r2SCAN run on indium(III) antimonide-I, +2.4% uniaxial strain along [110] finished: mean atomic volume = 35.6 Å3/atom [expt.: unstrained InSb (F-43m): volume 34.12 Å³/atom (diffraction)]
PET-OMat-S (machine-learned potential) run on Ba2PtH4 [I4/mmm] finished: bulk modulus K = 35 GPa
HSE06 run on BaCdCu2P2 (barium cadmium copper phosphide) [#164] (remark: doubtful) finished: calculated band gap = 0.21 eV
r2SCAN run on Nb4TaCN4 [#187] finished: formation energy per atom = -1.14 eV per atom
TM run on Cs2YLuS4 [P-3m1] finished: hole effective mass (harmonic mean over directions) = 0.671 m_e
PBEsol run on Ti2NbSn intermetallic [#63] finished: formation energy per atom = -0.38 eV per atom
HSE06 run on CdZn4Se2Te3 [R3m], +2% uniaxial strain along [1-100] (remark: without LO-TO splitting) finished: highest Γ-point phonon frequency = 222 1/cm
PBEsol run on La2SbTe [#12] finished: calculated band gap = 0.00 eV
r2SCAN run on FeSi2 (iron disilicide) [#225], +3.6% biaxial strain in the (001) plane, other dimensions held (remark: doubtful: differences from other cells or methods may come from unequal k-meshes, smearings or other settings) finished: softest optical mode frequency at q = 0 (negative if unstable) = 260.0 1/cm
HSE06+D3(BJ) run on Sc2SiGeS6 [R3] finished: calculated band gap = 1.99 eV
LDA run on K2NaAg3Sb2 (potassium sodium silver antimonide) [#166] finished: hole effective mass (harmonic mean over directions) = 0.630 m_e
SevenNet-l3i5 (machine-learned potential) run on CsRb3Se2 (cesium rubidium selenide) [#115] finished: C44 = 4.16 GPa, Poisson's ratio (Voigt–Reuss–Hill average) = 0.318, polycrystalline P-wave velocity = 2.488 km/s, S-wave velocity of the polycrystalline material = 1.287 km/s, Debye temperature derived from elastic moduli = 119.3 K